Task: estimate the BLYP result for Mn4Nb2O9 (space group P-3c1) (remark: of the electrons alone, at long wavelengths).
Answer: refractive index 2.72 and birefringence 0.162

Task: estimate the optB86b-vdW result for cubic BaZrO3 (space group Pm-3m).
Answer: volume 14.8 Å³/atom
When BaZrO3 (Pm-3m) is measured, the volume is 14.73 Å³/atom (diffraction).